{"compound": "α-quartz SiO2", "space_group": "P3121", "system": "+0.75% biaxial strain in the (0001) plane", "method": "PET-OMat-S (machine-learned potential)", "volume [Å^3/atom]": 13.5, "measured": "unstrained SiO2 (P3221): volume = 13.03 Å³/atom (diffraction)"}
{"compound": "Cr3B4 (chromium boride)", "space_group": "Immm", "method": "PBE", "lattice parameter a [Å]": 2.918, "lattice parameter b [Å]": 2.938, "unit cell dimension c [Å]": 13.02, "crystallographic density D_x [g/cm^3]": 5.928, "average nearest-neighbor distance [Å]": 1.925, "shortest Cr–X distance (X in the first shell) [Å]": 2.132, "measured": "a = 2.952, b = 2.986, c = 13.02 Å (diffraction, on the paper's own axes), density = 5.76 g/cm³ (orthorhombic)"}
{"compound": "SnHfS3Se", "system": "nanosheet", "method": "LDA", "E_form [eV per atom]": -0.94}
{"compound": "IrCoNiSi6", "space_group": "I4mm", "system": "-3% biaxial strain in the (001) plane", "method": "PBE", "strain perpendicular to the (001) plane [%]": 3.979}
{"compound": "YLuGa2O6", "space_group": "I-42m", "system": "at 2.5 GPa", "method": "PBE", "relative volume change [%]": -1.406}
{"compound": "ordered Sc0.8In0.2N", "space_group": "R-3m", "system": "[0001]–[1-100] shear strain: +2.25%", "method": "PBEsol", "calculated electronic band gap [eV]": 0.35}
{"compound": "Hf3SiSe8", "space_group": "C2/m", "method": "r2SCAN", "electronic density of states near the Fermi level (within about 0.4 eV) [states/eV per atom]": 0.161}
{"compound": "intermetallic TaWIr2", "space_group": "P4/mmm", "method": "PBEsol", "crystallographic density D_x [g/cm^3]": 20.50, "average nearest-neighbor distance [Å]": 2.751, "lattice parameter a [Å]": 2.793, "unit cell dimension c [Å]": 7.778, "average distance from the W site to its 12 nearest neighbors [Å]": 2.756}
{"compound": "Li2MnMo3O8 (lithium manganese molybdenum oxide)", "space_group": "P63mc", "method": "MACE-MPA-0 (machine-learned potential)", "remark": "doubtful: it relaxed to a cell whose proportions differ from the given one's by over 8%", "elastic modulus C44 [GPa]": 16.04, "polycrystalline Poisson's ratio ν (Hill average)": 0.368, "longitudinal wave speed c_L in a polycrystal [km/s]": 5.403, "transverse sound velocity v_t of the polycrystalline aggregate [km/s]": 2.466, "Debye temperature Θ_D from the average sound velocity [K]": 356.6}
{"compound": "CaO (calcium oxide)", "system": "+2% (001) biaxial strain", "method": "PBEsol+D4", "volume [Å^3/atom]": 13.8, "measured": "unstrained CaO (Fm-3m): volume = 13.97 Å³/atom (293 K, diffraction)"}
{"compound": "HfVO4 (hafnium vanadium oxide)", "space_group": "P-4m2", "method": "PBEsol", "max. atomic spin moment m_s [μB]": 0.849}
{"compound": "TiVGe2", "space_group": "Pmm2", "method": "PBE", "transverse sound velocity v_t of the polycrystalline aggregate [km/s]": 3.005, "Debye temperature Θ_D from the average sound velocity [K]": 402.0}